Q: What does PET-MAD-S 1.6 (machine-learned potential) give for AlNbHfC [P-3m1] (-1.5% uniaxial strain along [0001])?
A: The average volume per atom is 15.3 A^3/atom.

Q: What does PW91 give for AuCo2Sn [P-6m2]?
A: The average volume per atom is 17.1 A^3/atom.

Q: What does CHGNet 0.3.0 (machine-learned potential) give for InAgAu2 [P-6m2] (at 0.5 GPa)?
A: The average volume per atom is 22.3 A^3/atom.

Q: What does PET-OMat-S (machine-learned potential) give for Ta5P6 [P63/mcm]?
A: The average volume per atom is 16.8 A^3/atom.

Q: What does DFT (PBE) give for Pb3S2Se [I4/mmm]?
A: The average volume per atom is 28.1 A^3/atom.

Q: What does PBEsol+D3 give for HgZn4Se4Te [Imm2] (+1.2% biaxial strain in the (001) plane)?
A: The average volume per atom is 24.6 A^3/atom.

Task: estimate the PET-OMAD-S (machine-learned potential) result for ZrTi4N5 [Immm] (+2% biaxial strain in the (001) plane).
Answer: average volume per atom 10.1 A^3/atom

Task: estimate the DFT (PBE) result for Cu2CdHfO4 [C2/m] (+3% biaxial strain in the (001) plane).
Answer: average volume per atom 14.9 A^3/atom

Task: estimate the vdW-DF-C09 result for Ga4As3Sb [Amm2].
Answer: average volume per atom 24.8 A^3/atom

Q: What does PET-OMat-S (machine-learned potential) give for rock-salt ZrN [Fm-3m] (+3% uniaxial strain along [111])?
A: The average volume per atom is 12.3 A^3/atom.
Experiment gives unstrained ZrN (Fm-3m) a volume of 11.99 Å³/atom (diffraction).

Q: What does SevenNet-l3i5 (machine-learned potential) give for ReZnPb2O6 [Fm-3m]?
A: The average volume per atom is 13.1 A^3/atom.

Task: estimate the r2SCAN+rVV10 result for FeCo2Te4 [C2/m] (at 5 GPa) (remark: doubtful).
Answer: average volume per atom 19.1 A^3/atom

Q: What does r2SCAN+SOC give for wurtzite-derived zinc silicon nitride?
A: The average volume per atom is 10.3 A^3/atom.

Task: estimate the MACE-MPA-0 (machine-learned potential) result for ZrHfCaBaO6 [Pmmm].
Answer: average volume per atom 14.6 A^3/atom

Task: estimate the DFT (PBE) result for Mn2SrO4 [C2/c].
Answer: average volume per atom 13.5 A^3/atom

Q: What does DFT (PBEsol) give for Cu4BiAs3S4 [Pm] (-1.6% biaxial strain in the (001) plane)?
A: The average volume per atom is 19.7 A^3/atom.

Task: estimate the MACE-MPA-0 (machine-learned potential) result for nickeline (nickel arsenide) (at 10 GPa).
Answer: average volume per atom 13.7 A^3/atom
Measurements on NiAs (P63/mmc) at ambient pressure find a volume of 14.07 Å³/atom (diffraction).

Q: What does DFT (PBEsol) give for zirconia (ZrO2) [P42/nmc] (+3.6% uniaxial strain along [110])?
A: The average volume per atom is 11.4 A^3/atom.
In the lab, unstrained ZrO2 (P42/nmc) shows a volume of 11.13 Å³/atom (diffraction).

Task: estimate the MACE-MPA-0 (machine-learned potential) result for NiAs-type SnAu.
Answer: average volume per atom 23.8 A^3/atom
In experiments on it, the volume is 22.35 Å³/atom (diffraction).

Task: estimate the optB86b-vdW result for PtAgSn2 [P-3m1].
Answer: average volume per atom 21.8 A^3/atom

Q: What does DFT (PBEsol) give for perovskite RbMnF3 [Pm-3m] (-2% biaxial strain in the (001) plane)?
A: The average volume per atom is 14.5 A^3/atom.

Task: estimate the DFT (PBEsol) result for YRu3Si2 [P6/mmm] (-3% biaxial strain in the (0001) plane).
Answer: average volume per atom 15.3 A^3/atom

Q: What does PET-OMat-S (machine-learned potential) give for BaCr2SnO6 [P4/mmm]?
A: The average volume per atom is 12.1 A^3/atom.

Task: estimate the SevenNet-l3i5 (machine-learned potential) result for ZnCdO2 [P3m1].
Answer: average volume per atom 14.7 A^3/atom

Q: What does AM05 give for Cd2Al [I4/mmm]?
A: The average volume per atom is 20.3 A^3/atom.

Q: What does PET-OMat-S (machine-learned potential) give for NiPdPtFe3 [Pmm2]?
A: The average volume per atom is 13.0 A^3/atom.

Q: What does DFT (PBE) give for Mo3TiCN3 [P3m1]?
A: The average volume per atom is 10.2 A^3/atom.

Q: What does revPBE give for δ-tungsten mononitride (-0.5% biaxial strain in the (11-20) plane)?
A: The average volume per atom is 10.4 A^3/atom.
Experimentally, unstrained WN (P-6m2) has a volume of 10.23 Å³/atom (diffraction).

Q: What does RPBE+D4 give for 3C-gallium phosphide?
A: The average volume per atom is 19.7 A^3/atom.
Experimentally, it has a volume of 20.24 Å³/atom (diffraction).

Q: What does DFT (PBEsol) give for zirconium silicon sulfide (ZrSiS) [P4/nmm]?
A: The average volume per atom is 16.6 A^3/atom.
Experimentally, it has a volume of 16.86 Å³/atom (diffraction).

Task: estimate the MACE-MPA-0 (machine-learned potential) result for hexagonal La2O2S [P-3m1].
Answer: average volume per atom 19.9 A^3/atom
Measurements on it find a volume of 19.70 Å³/atom (diffraction).

Task: estimate the SevenNet-0 (machine-learned potential) result for fluorite-type copper dialuminide.
Answer: average volume per atom 16.0 A^3/atom
Experimentally, CuAl2 (I4/mcm) has a volume of 14.96 Å³/atom (diffraction).